compound, symmetry, case, functional, volume [Å³ per atom], experiment
C28H20F4N6, P21/m, at 3 GPa, rVV10, 8.7, "C28H20F4N6 (P21/m) at ambient pressure: volume = 10.30 Å³/atom (200 K, diffraction)"
Ir2Ni, P-3m1, +1.5% biaxial strain in the (11-20) plane, r2SCAN, 13.4, -
GeP2, Pa-3, -, PBEsol, 17.4, -
Mg2TeCl2, P-3m1, -, HSE06+D3(BJ), 23.0, -
C4H3N3, Pc, at 6 GPa, r²SCAN+D3(BJ), 8.3, "C4H3N3 (Pc) at ambient pressure: volume = 10.74 Å³/atom (158 K, diffraction)"
In5GaN2As4, Cm, -1% biaxial strain in the (010) plane, PBEsol, 22.3, -
MgCdZn4O6, P3, under biaxial strain of -1.5% in the (0001) plane, r2SCAN, 12.3, -
Sr2RhZn, P21/m, -, PBEsol, 27.1, -
Pd3Zn, Cmmm, -, PBEsol, 14.2, -
Pb2LiCuS2F2, P-4m2, under biaxial strain of -1.2% in the (001) plane, HSE06, 17.2, -
TiAu4, I4/m, under biaxial strain of -2% in the (001) plane, EAM (force field), 17.3, -
V5RhAl2, P-4m2, -, MACE-MPA-0 (machine-learned potential), 13.8, -
Hg2Pb3SnS6, P3m1, -, HSE06, 24.2, -
Cu2Sn3Pb, Pn-3m, -, PET-OMat-S (machine-learned potential), 23.5, -
InNaS, R-3m, -, PET-OMat-S (machine-learned potential), 30.2, -
Hf2NbVN4, Cm, -, r2SCAN, 10.9, -
FePdNi, I4mm, -, HSE06, 13.0, -
IrNi2Si6, I4/mmm, -, PBEsol, 13.7, -
K2MgCoH6, P-3m1, -, r2SCAN, 13.9, -
C3F3BrN2S3, P21/m, -, HSE06+D3(BJ), 18.6, -
Ta5Mn4Ni, P4/mmm, under biaxial strain of +3% in the (001) plane, MACE-MPA-0 (machine-learned potential), 14.8, -
Li2MgSiTe4, I-4, -, PET-OMat-S (machine-learned potential), 31.3, -
CsBi2, Fd-3m, -, r2SCAN, 38.7, -
Sr2Se3, P-1, -, HSE06, 30.1, -